Simulation summary

the RhSnZn (110) surface (space group F-43m, No. 216) (10.7 Å thick layer) was studied in DFT-HSE06, where its calculated bandgap equals 0.00 eV.
Within DFT-r2SCAN, the AlLa3Zn2 (110) surface (space group P4/mmm, No. 123) (13.0 Å thick layer) is found to have a work function of 3.03 eV.
Within DFT-HSE06, the PdPtSc2 (110) surface (space group Fm-3m, No. 225) (11.5 Å thick layer) is found to have a N(E) within ~0.2 eV of EF of 0.485 states/eV per atom.
Neutral antisite Ge on the Si sublattice (Ge_{Si}) (site 4 of 4) in CGe7Si4 (space group Cm, No. 8) (supercell size: 36 atoms) was studied in DFT-r2SCAN, where its average displacement of first-nearest-neighbor atoms away from the defect site equals 0.037 angstrom and its greatest distance moved by any host atom equals 0.042 angstrom.
A 2D form of BSe (space group R3m, No. 160) (2 ML) was studied in DFT-r2SCAN, where its IP equals 5.63 eV.
the Fe2Ni2PdPt (101) surface (space group P4/mmm, No. 123) (5.1 Å thick layer) was studied in DFT-PBEsol, where its γ_surf equals 2.30 J/m².
An Ir substitutional on Nb (Ir_{Nb}) in wolframite-type NbO4Sc (space group P2/c, No. 13) (site fraction 1/4) was studied in DFT (LDA), where its calculated largest Eg near the Fermi energy equals 1.661 eV and its calculated highest occupied to lowest unoccupied eigenvalue gap equals 0.000 eV. When undoped NbO4Sc (monoclinic wolframite-type, P2/c) is measured, the band gap is 4.8 eV (powder, UV-vis diffuse reflectance).
Within DFT-HSE06, HfU3N4 (space group Pm-3m) is found to have a magnetization M of 0.46 μB/atom.
Within PET-OMAD-S+D3(BJ) (machine-learned potential), GaMgN4PZn (space group Pc, No. 7) is found to have an enthalpy of formation of -0.81 eV per atom.
the AuCa2Ga (110) surface (space group Fm-3m, No. 225) (7.6 Å thick layer) was studied in MACE-MPA-0 (machine-learned potential), where its γ_surf equals 0.57 J/m².
Within HISS+SOC, a 2D form of I6MgPb2 (space group C2/m, No. 12) (2 ML) is found to have a calculated bandgap of 2.66 eV.
Within optPBE-vdW, the Y5Zn (101) surface (space group P4/mmm, No. 123) (10.2 Å thick layer) is found to have a work function of 3.20 eV.
Ta2IrAl3 (space group P63/mmc) was studied in DFT-r2SCAN, where its volume equals 15.3 Å3/atom.
Within DFT-HSE06, neutral antisite Sn on the Pb sublattice (Sn_{Pb}) (site 1 of 4) in Pb5S8Sn3 (space group Pmm2, No. 25) (supercell size: 32 atoms) (remark: doubtful: the cells may differ in a second way, such as a distortion that only some of them made, so their differences needn't come from the stated change) is found to have a calculated largest Eg near the Fermi energy of 0.456 eV and a calculated highest occupied to lowest unoccupied eigenvalue gap of 0.456 eV.
Within DFT-HSE06, the neutral Se self-interstitial (Se_{i}) in As6BiK3Se12 (space group P-3, No. 147) (supercell size: 44 atoms) is found to have a calculated largest Eg near the Fermi energy of 2.136 eV and a calculated highest occupied to lowest unoccupied eigenvalue gap of 2.136 eV.
Co11Ir3 (space group P-6m2, No. 187) was studied in DFT-r2SCAN, where its bulk modulus K equals 244 GPa.